{"formula": "tetragonal Ruddlesden-Popper Hf2Sr3O7", "xc": "r²SCAN", "atomic volume [Å³ per atom]": 14.7}
{"formula": "neodymium silver telluride (Nd5AgTe4)", "sg": "Immm", "xc": "r2SCAN+rVV10", "atomic volume [Å³ per atom]": 31.3}
{"formula": "HfLi2TeO6 (11-20) surface", "sg": "R3", "xc": "HSE06, as a correction to r2SCAN+rVV10", "remark": "a learned potential puts a cut that couldn't be used 0.18 J/m² lower", "ionisation potential at the HSE06 level [eV]": 8.97, "depth of the HSE06 conduction band edge below the vacuum level at the most stable surface [eV]": 3.82}
{"formula": "bismuth scandium sulfide (BiSc3S6)", "sg": "P21/m", "xc": "r2SCAN+rVV10", "electron DOS mass [mₑ]": 1.77, "hole DOS mass [mₑ]": 1.46, "minimum energy separation to the next conduction band for states near the CBM [eV]": 0.12, "minimum directional electron effective mass [mₑ]": 0.51, "maximum directional electron effective mass [mₑ]": 8.01, "magnitude of the exchange splitting of the conduction band edge [eV]": 0.00}
{"formula": "sodium niobium nitride (NaNbN2)", "sg": "R-3m", "xc": "r2SCANh", "computed smallest direct band-gap energy Eg,dir [eV]": 2.19, "computed Eg^SOC [eV]": 1.90, "crystallographic density Dx [g/cm^3]": 5.05, "formation energy ΔEcp relative to the most competing phases [meV/atom]": 14}
{"formula": "Hf7MoO16", "sg": "P1", "xc": "r²SCAN", "remark": "the magnetic order is undecided", "site magnetic moment (max.) [Bohr magnetons]": 1.11, "saturation magnetic polarisation Js [T]": 0.09, "E(lowest non-FM order) − E(FM) [meV per magnetic atom]": -1}
{"formula": "molybdenum cobalt silicide (Mo2Co3Si)", "sg": "P63/mmc", "case": "(21-30) facet", "xc": "r²SCAN", "work function Φ [eV]": 4.39}
{"formula": "Cu3Au-type Ir3Pa (221) surface", "xc": "r²SCAN", "work function Φ [eV]": 4.00}
{"formula": "indium tin telluride (In2SnTe)", "sg": "I-42d", "xc": "the study of doping limits (r2SCAN, against HSE06's band edges)", "EC − EF at the n-type doping limit [eV]": -0.529, "Fermi-level limit for hole doping, measured upward from the top of the valence band [eV]": 0.11}
{"formula": "scandium oxide (Sc5O7)", "sg": "C2/m", "case": "(20-1) facet", "xc": "r²SCAN", "surface energy [J m-2]": 1.25}
{"formula": "L21 AlFeCo2", "xc": "r²SCAN", "total magnetic moment per atom [μB/atom]": 1.25, "experiment": "saturation moment per atom 1.175 μB (polycrystal, 10 K, M-H loop)"}
{"formula": "tantalum germanide (Ta5Ge3)", "sg": "I4/mcm", "case": "(111) facet", "xc": "r²SCAN", "surface energy [J m-2]": 2.16}
{"formula": "intermetallic Hf6OsBi2", "sg": "P-62m", "xc": "r²SCAN", "total magnetic moment per atom [μB/atom]": 0.00}
{"formula": "rubidium iron fluoride (RbFeF3)", "sg": "Cmmm", "xc": "r2SCAN+U", "atomic volume [Å³ per atom]": 14.5}
{"formula": "Ba2HgO3", "sg": "R-3m", "xc": "HSE", "total magnetic moment per atom [μB/atom]": 0.00}
{"formula": "GaN5O14", "sg": "I-4", "xc": "HSE", "computed smallest direct band-gap energy Eg,dir [eV]": 3.85, "computed Eg^SOC [eV]": 3.82}
{"formula": "CdAlSbSe", "sg": "R3m", "xc": "r²SCAN", "total magnetic moment per atom [μB/atom]": 0.00}
{"formula": "Tb2NCl2", "sg": "P-3m1", "xc": "vdW-DF3-opt2", "remark": "4f moments left out", "total magnetic moment per atom [μB/atom]": 0.00}
{"formula": "copper indium aluminum selenide (Cu2InAlSe4)", "sg": "I-4", "xc": "HSEsol", "total magnetic moment per atom [μB/atom]": 0.00}
{"formula": "Ca7MgTi16O40", "sg": "Fmm2", "xc": "r2SCANh", "E_form [eV/atom]": -3.38}
{"formula": "cesium gallium hydride (CsGaH3)", "sg": "C2/m", "case": "(100) facet", "xc": "r²SCAN", "E_vac − E_VBM [eV]": 4.08}
{"formula": "BiPbS2F", "sg": "P4/nmm", "xc": "the RPA on parting layers (on PBEsol's orbitals, with r2SCAN+rVV10's spacing and relaxation)", "exfoliation energy in the random phase approximation [meV Å⁻²]": 35.5}
{"formula": "ScCd2AgSe2S2", "sg": "Cm", "xc": "G0W0 with spin-orbit coupling", "computed E_gap [eV]": 2.31}
{"formula": "scandium rhenium silicide (Sc3ReSi3)", "sg": "Pnma", "xc": "r²SCAN", "average vacancy-set energy [eV]": 2.18}
{"formula": "intermetallic Mn2CoAl (110) surface", "sg": "F-43m", "xc": "the study of adsorption in BEEF-vdW (on RPBE's structures)", "BEEF-vdW error estimate for E_ads(H) [eV]": 0.07, "BEEF-vdW uncertainty in the adsorption energy of CH3 [eV]": 0.18, "Bayesian error estimate (BEEF-vdW) for the difference in hydrogen and CH3 adsorption energies [eV]": 0.11}
{"formula": "lutetium molybdenum oxide (LuMoO4)", "sg": "C2/c", "case": "(010) facet", "xc": "r2SCAN+rVV10", "adsorption energy E_ads of CO on a surface metal or metalloid cation [eV]": -0.52}
{"formula": "cesium thallium oxide (CsTlO2)", "sg": "P63/mmc", "case": "(10-10) facet", "xc": "r²SCAN", "surface energy [J m-2]": 0.30}
{"formula": "SnBrCl", "sg": "Pnma", "xc": "r2SCAN+rVV10", "crystallographic density Dx [g/cm^3]": 4.56, "formation energy ΔEcp relative to the most competing phases [meV/atom]": -13, "cohesive energy of the solid [eV/atom]": 3.12}
{"formula": "AgLiSiF6 (10-10) surface", "sg": "P-31c", "xc": "r2SCAN+rVV10", "E_vac − E_VBM [eV]": 6.20}
{"formula": "SiSeS", "sg": "P21/c", "xc": "r2SCAN+D4", "E_form [eV/atom]": -0.63}
{"formula": "Na2Ag4In3", "sg": "P-3m1", "case": "(10-13) surface", "xc": "r²SCAN", "surface energy [J m-2]": 0.50}
{"formula": "intermetallic CaNdIn", "sg": "P63/mmc", "xc": "r²SCAN", "average vacancy-set energy [eV]": 1.75}